CaSrSn2O6 (space group P4/mmm) (at a pressure of 4 GPa) was studied in rigid-ion Morse (force field) (remark: without LO-TO splitting), where its highest optical phonon frequency at Γ equals 870 cm⁻¹. VOs6B3 (space group Cm) was studied in PBE, where its average volume per atom equals 11.7 Å^3/atom. SnGe2O6 (space group C2) (+2.4% biaxial strain in the (001) plane) was studied in PBE, where its calculated band gap E_g equals 2.47 eV. Within PBE, Nb3CrP3 (space group Cmcm) is found to have a lattice parameter along the a axis of 3.399 Å, a length of lattice vector b of 13.81 Å and a c of 18.58 Å. B2NP (space group Cmm2) (at 1 GPa) was studied in PBEsol+D3(BJ), where its calculated direct gap E_g,dir equals 0.911 eV. Within LDA, LiGaO2 (space group P4/mmm) (-0.8% uniaxial strain along [001]) is found to have an average volume per atom of 7.9 Å^3/atom. When unstrained LiGaO2 (Pna21) is measured, the volume is 10.75 Å³/atom (diffraction). Within PBE, In3Cu5O4 (space group C2/m) (at a pressure of 5 GPa) is found to have a lattice parameter along the a axis of 8.493 Å, a length of lattice vector b of 5.909 Å, a c of 7.326 Å, a density of 6.574 g/cc, an average distance from each atom to its closest neighbor of 1.982 Å and a shortest Cu–neighbor distance in the first coordination shell of 1.848 Å. WB4 (space group Immm) was studied in MACE-MPA-0 (machine-learned potential), where its bulk modulus equals 263 GPa. Experiment gives WB4 (hexagonal hP10, P63/mmc) a bulk modulus of 262.5 GPa (single crystal, 295 K, single-crystal X-ray diffraction under pressure to 54 GPa). Within rev-vdW-DF2, Ge2Sb2Se5 (space group P-3m1) is found to have an average volume per atom of 25.1 Å^3/atom. Within GW (G₀W₀@PBE), Al3P2As (space group P3m1) is found to have a calculated direct gap E_g,dir of 3.128 eV. Within PBE, V2SSe3 (space group P3m1) (keeping the W2SSe3 lattice) is found to have a density of states N(E) averaged over approximately E_F ± 0.2 eV of 0.304 states/eV per atom, an electron spin polarization in an energy window around E_F of -28.63 % and a largest atomic spin magnetic moment of 1.226 μB. Within PBEsol, Sb (space group Pm-3m) (at a pressure of 1 GPa) is found to have a density of states N(E) averaged over approximately E_F ± 0.2 eV of 0.460 states/eV per atom and a mean Fermi velocity ⟨v_F⟩ of 16.36 10⁵ m/s. Within MEAM (force field), CoNi3Al4 (space group Im-3m) ((001) in-plane biaxial strain of +1%) is found to have an average volume per atom of 11.8 Å^3/atom. Al2S3 (space group Cc) ((001) in-plane biaxial strain of -1.5%) was studied in PW91, where its calculated band gap E_g equals 2.75 eV. When unstrained Al2S3 (α, P61) is measured, the band gap is 4.1 eV (300 K). LuNbO4 (space group Cmmm) was studied in PBE, where its calculated direct gap E_g,dir equals 2.278 eV. CdZnSSe (space group P3m1) (keeping the HgZnSSe lattice) was studied in PBEsol, where its G_Hill equals 22.12 GPa, its Hill-averaged Young's modulus equals 58.99 GPa, its elastic stiffness coefficient c11 equals 89.08 GPa, its elastic stiffness coefficient c12 equals 45.96 GPa and its elastic stiffness coefficient c13 equals 38.47 GPa.